First-principles data

Calculations on Al₃P₂As [Cc, monoclinic] with PET-MAD-S 1.6 (machine-learned potential) yield a bulk modulus of 75 GPa. In the lab, VNaS2 (R3m) shows a volume of 16.98 Å³/atom (diffraction). Calculations on VNaS₂ [P3̄m1, trigonal] with AM05 yield a volume of 18 Å³/atom. With GW (G0W0 from PBE), we obtain for CdBe₃O₄ [Pm, monoclinic] a calculated band gap of 3.4 eV. With PBEsol, we obtain for ordered SnCd₀.₅Zn₀.₅O₂ [Cm, monoclinic] a calculated band gap of 1.0 eV. Calculations on Sr2HfZrO6 [I4/m] (-1.5% biaxial strain in the (001) plane) with PBE yield an energy relative to the unstrained cell of 6.076 meV/atom and a mean in-plane stress, positive in tension of -4.463 GPa. Calculations on B2 AuMg [Pm-3m] (+3.6% uniaxial strain along [001], other dimensions held) with PET-OMat-S (machine-learned potential) yield an energy relative to the unstrained cell of 7.071 meV/atom and a uniaxial stress, positive in tension of 3.358 GPa. With LDA, we obtain for In₃P₂As [P3m1, trigonal] ((0001) in-plane biaxial strain of +2%) a strain normal to the (0001) plane of -1.093 %. Calculations on AgNSe3 [R3c] with PBE+D3(BJ) (remark: doubtful) yield a density of states within about 0.2 eV of the Fermi level of 0.403 states/eV per atom. With PBE, we obtain for Ta8Nb2B5 [C2/m] (on the lattice of Ta8Nb2C5) a density of states within about 0.4 eV of the Fermi level of 0.566 states/eV per atom. Calculations on Ti₂NiCoO₆ [R3, rhombohedral] (+1% uniaxial deformation along [0001]) with PBEsol yield a mean transverse strain of -0.262 %. With MACE-MPA-0 (machine-learned potential), we obtain for MnCoNi6 [C2/m] (+0.5% biaxial strain in the (001) plane) a volume of 11 Å³/atom. With Tersoff (force field), we obtain for 8H-silicon carbide ((0001) in-plane biaxial strain of +1%) an energy relative to the unstrained cell of 3.750 meV/atom and a mean in-plane stress, positive in tension of 5.700 GPa. With PBEsol, we obtain for Ba3ZrHf2O9 [P4/mmm] (+1% biaxial strain in the (001) plane) (remark: without LO-TO splitting) a highest zone-center phonon of 747 cm-1. With LDA, we obtain for ordered In₁.₅Ga₀.₅O₃ [R3, rhombohedral] (remark: doubtful) a hole mass (harmonic mean over directions) of 1.667 m_e. Measurements on LaS (Fm-3m) find a volume of 24.24 Å³/atom (diffraction). Calculations on rock-salt LaS [Fm-3m] with MS2 yield a volume of 25 Å³/atom. Calculations on Ni₃PdSi₄ [Pm, monoclinic] (uniaxially strained by +2% along [001], zero transverse strain) with PBE yield a calculated band gap of 0.0 eV. Calculations on CrLaGe₃ [P6₃/mmc, hexagonal] ((112̄0) in-plane biaxial strain of -1.5%) with PET-OMat-S (machine-learned potential) yield an energy relative to the unstrained cell of 5.114 meV/atom and a mean in-plane stress, positive in tension of -2.929 GPa. Calculations on TiSiO₄ (titanium orthosilicate) [F4̄3m, cubic] (input structure in space group F4̄3m) with PBE+U (remark: doubtful) yield an electron effective mass of 4.91 m_e. Calculations on HgCdSTe [P3m1] with PBEsol (remark: without LO-TO splitting) yield a highest zone-center phonon of 258 cm-1. Calculations on RuSi (ruthenium monosilicide) [P6₃/mmc, hexagonal] (at 4.5 gigapascals) with LDA (remark: doubtful) yield a mean Fermi velocity of 2.364 10⁵ m/s. Calculations on Ga2AlN3 [P3m1] with PET-MAD-S 1.6+D3(BJ) (machine-learned potential) yield a shear modulus (Hill average) of 118.1 GPa, a Young's modulus (Hill average) of 295.5 GPa, an elastic constant C11 of 392.0 GPa, an elastic constant C12 of 117.7 GPa, an elastic constant C13 of 82.63 GPa and an elastic constant C33 of 428.5 GPa. With SCAN, we obtain for a sheet of Bi2Te3 (-1% biaxial strain in its plane) an electron affinity of 4.3 eV. Calculations on Al2AsBi [R3m] with PBEsol0 yield a calculated band gap of 0.8 eV. Calculations on an ultrathin sheet of NiCl₂ (nickel(II) chloride) with PBEsol yield a largest spin moment on one atom of 1.446 μB.